Simulation summary

MgZn2BeTe4 (I-42m) by hybrid DFT (HSE06) → hole Fermi surface complexity factor (HSE06) 1.6, minimum effective mass of holes over all directions at the HSE06 level 0.52 mₑ, mh* in the heaviest direction (HSE06) 0.53 mₑ, smallest HSE06-calculated vertical energy distance from the hole band to the next band near the VB edge 0.01 eV, assured HSE06 complexity factor for holes 1.6, assured DOS mass md* for holes from HSE06 0.72 mₑ
Ca4Ta2O9 (P21/c), ion: Mn2+ by a hybrid's calculation of manganese's light (HSE06 ΔSCF on r2SCAN+U's structure, scaled to measurement) → Eem(Mn²⁺) 1.85 eV
ScGa15N16 (I-43m) by DFT (r2SCAN) → net magnetic moment μ 0.00 μB per atom
Pd2Cu2Zn (R3m) by HSE06+D3 → atomic volume 12.7 Å³/atom
Na3Ga3W2O12 (Ia-3d) by DFT (r2SCAN) → calculated density 5.82 g/cm^3, decomposition energy ΔEd (compound minus competing phases) 34 meV per atom, cohesive energy 5.30 eV atom⁻¹
Ta2PdTe4 (P-3m1) by r2SCAN+rVV10 → net magnetic moment μ 0.00 μB per atom
Ca12Al14O33 (I-4), (110) surface by DFT (r2SCAN) (remark: perhaps lowered by a distortion) → surface energy σ 1.17 J/m2
CsLa3SnTe3 (Pmmn) by r2SCAN+rVV10 → net magnetic moment μ 0.00 μB per atom
La9Ir2In8 (Cmmm) by DFT (r2SCAN) → ΔHf -0.68 eV atom⁻¹
wurtzite-derived Mg2PN3, (100) surface by DFT (r2SCAN) → ionisation energy 3.76 eV
Be8Se9 (C2) by r2SCAN+rVV10, with faces that a learned potential relaxed and DFT didn't → nanoparticle formation energy ΔEf at a size of 5 nm, using slab models relaxed only with a machine-learned interatomic potential -0.771 eV atom⁻¹
Sr3Ir2O7 (P2/c) by DFT (r2SCAN) → ΔHf -2.02 eV atom⁻¹
Ru2In3 (I4/mmm) by r2SCAN+rVV10 → atomic volume 17.4 Å³/atom
CdZn6Si42P6 (P-31m) by r2SCAN+rVV10 → net magnetic moment μ 0.00 μB per atom
BaRhSi (P4/nmm) by DFT (r2SCAN) → calculated density 5.27 g/cm^3, cohesive energy 4.90 eV atom⁻¹, DOS at EF 0.434 per eV per atom
CuIn11W12O48 (Fmmm) by r2SCAN+U (remark: the magnetic order is undecided) → net magnetic moment μ 0.14 μB per atom
GaAl2P3 (Cc), (13-3) surface by DFT (r2SCAN) → surface energy σ 1.00 J/m2
Ta2CdC (R-3m) by DFT-PBEsol → ΔHf -0.43 eV atom⁻¹
Mo5As4 (I4/m), (110) surface, slab: large by DFT (r2SCAN) → r2SCAN Ead(H2O) -0.67 eV, r2SCAN Ead(NH3) -1.03 eV, E_ads(H2O) − E_ads(NH3) (r2SCAN) 0.36 eV
KMg2(BF4)F4 (C2/m) by DFT (r2SCAN) → atomic volume 15.2 Å³/atom
KAgTeS3 (P2_1/c), phosphorus dopant on a sulfur site by the study of a defect (r2SCAN+rVV10, against HSE06's band edges, with one trapped carrier's self-interaction removed) → acceptor-related photoluminescence band maximum ħω_max 1.17 eV, formation energy of the defect with the Fermi level at mid-gap, under growth conditions that favour it 3.13 eV
Y2MoO5 (C2/m) by DFT (r2SCAN) → atomic volume 13.2 Å³/atom
Zn3Al4O9 (C2/c) by DFT (r2SCAN) → self-trapping energy EST of a hole 0.81 eV, STH level depth 2.03 eV
Ba3Sr3Bi2N2 (P6_3/mmc) by r2SCAN+rVV10 → net magnetic moment μ 0.00 μB per atom